| crystal | symmetry | case | method | remark | result | experiment |
|---|---|---|---|---|---|---|
| NiHf2GeSi | No. 12 | (010) face, 7.7 Å film | BEEF-vdW | - | density of states within about 0.2 eV of the Fermi level 0.776 states/eV per atom | - |
| SrCrO4 (strontium chromate) | No. 88 | - | MS1 | - | hole mass (harmonic mean over directions) 3.141 m_e | - |
| intermetallic MnFe2PdNi2 | - | film with its surfaces parallel to the (110) planes, about 7 Å thick (on the ordered crystal's own axes), with Pt for the outermost Mn | HSE06 | - | work function 4.42 eV | - |
| Ba2Pd4AuSb3 | P-4m2 | - | PBEsol | - | lattice constant a 4.672 Å; lattice constant c 10.61 Å | - |
| bismuth indium telluride (BiIn3Te6) | - | neutral V_In (5-fold site) in a sheet, 40-atom cell | LDA | doubtful: the cells may differ in a second way, such as a distortion that only some of them made, so their differences needn't come from the stated change | work function 4.46 eV | - |
| HfBa2S2Se2 | No. 139 | (001) face, 16.2 Å film | TASK | - | electron affinity 3.30 eV | - |
| cesium strontium zinc sulfide (Cs2SrZn2S4) | No. 12 | (010) face, 4.1 Å film | r2SCAN+D3(BJ)-ATM | - | ionization energy 3.94 eV | - |
| intermetallic BaPb3 | No. 166 | (0001) face, 22.9 Å film | r²SCAN | - | surface energy 0.37 J/m² | - |
| rubidium potassium copper arsenide (RbK3Cu2As2) | No. 6 | Zn_Cu, 1 in 8 | DD-r2SCANH | doubtful: the k-mesh, or the interpolation on it, may be too coarse | theoretical widest gap near the Fermi level 0.896 eV; net spin moment of the cell 1 μB; largest spin moment on one atom 0.076 μB | - |
| VCsAsPS7 | No. 1 | - | r²SCAN | - | theoretical band gap 0.73 eV | - |
| magnesium vanadium sulfide (MgV4S8) | No. 216 | Te_S (4-fold site), 1 in 32 | PBEsol | doubtful: it includes the strain energy of another functional's geometry | substitution energy 1.38 eV | - |
| hafnium telluride (HfTe) | No. 187 | - | r²SCAN | - | density of states within about 0.4 eV of the Fermi level 0.166 states/eV per atom | - |
| intermetallic TiRhPtAu | No. 119 | (100) face, 9.9 Å film | HSE06 | - | work function 4.55 eV | - |
| intermetallic LiMoOsAl | No. 216 | (110) face, 8.5 Å film | r²SCAN | - | surface energy 2.43 J/m² | - |
| calcium scandium antimonide (CaScSb) | No. 129 | neutral Xe_i, 24-atom cell, from the pure elements | GAM | doubtful: it includes the strain energy of another functional's geometry | formation energy 5.90 eV | - |
| lanthanum yttrium thallium sulfide (LaYTl2S4) | No. 10 | - | LDA | - | theoretical widest gap near the Fermi level 1.500 eV; theoretical gap between filled and empty levels 1.500 eV | - |
| Cd2Hg3S3Se2 | Imm2 | - | HSE06 | - | theoretical band gap 0.72 eV | - |
| intermetallic YNiIn | No. 189 | (10-10) face, 12.7 Å film | r2SCAN+rVV10 | - | surface energy 1.71 J/m² | - |
| half-Heusler IrTaGe | - | - | PBEsol | - | lowest optical phonon at the zone centre (negative if imaginary) 180.8 cm⁻¹ | - |
| Rb2KAs | P63/mmc | (0001) surface, 10.7 Å film | r²SCAN | - | ionization energy 1.91 eV | - |
| intermetallic Ca3Mg2Ag | No. 123 | Mn_Mg, 1 in 8 | r2SCAN+rVV10 | - | density of states within about 0.4 eV of the Fermi level 0.707 states/eV per atom; spin polarisation near the Fermi level -1.03 %; net spin moment of the cell 4.289 μB; largest spin moment on one atom 4.721 μB | - |
| copper gallium bromide (CuGaBr4) | No. 82 | Te_Br, 1 in 20 | PBEsol | - | substitution energy 1.77 eV | - |
| CeBr3 (cerium(III) bromide) | No. 176 | (10-10) face, 13.8 Å film | MACE-MPA-0 (machine-learned potential) | - | surface energy 0.03 J/m² | - |
| cerium scandium antimonide (CeScSb) | No. 139 | (001) face, 8.1 Å film | PBEsol | - | theoretical band gap 0.00 eV | - |
| intermetallic Au8Ga3Sn2 | No. 12 | Ge_Ga (8-fold site), 1 in 6 | HSE06 | - | substitution energy 0.67 eV | - |
| Tl2ZrBr6 | R-3 | In substituting for Tl, 1 in 8 | LDA | doubtful: it includes the strain energy of another functional's geometry | substitution energy 0.28 eV | - |
| Zn7MgS7Se | No. 156 | Br_S (site 6 of 7), 1 in 21 | r²SCAN | - | theoretical widest gap near the Fermi level 1.809 eV; theoretical gap between filled and empty levels 0.000 eV | - |
| Sc5GeTe4 | No. 87 | (110) face, 12.9 Å film | HSE12s+SOC | doubtful: it includes the strain energy of another functional's geometry | surface energy 0.51 J/m² | - |
| AgBSe2 | P-1 | sheet, 2 layers | rVV10 | - | electron affinity 4.41 eV | - |
| NaRuBi2O6 | P21/c | (001) surface, 8.0 Å film | HSE06 | not the ground state | magnetic moment 0.30 μB per atom | - |
| intermetallic PtAgCu2 | No. 139 | Au_Cu, 1 in 16 | r²SCAN | - | substitution energy 0.31 eV | - |
| 1T-tantalum ditelluride | No. 164 | - | rVV10 | - | volume 28.2 Å³ per atom | TaTe2 (C2/m): volume 26.32 Å³/atom (diffraction) |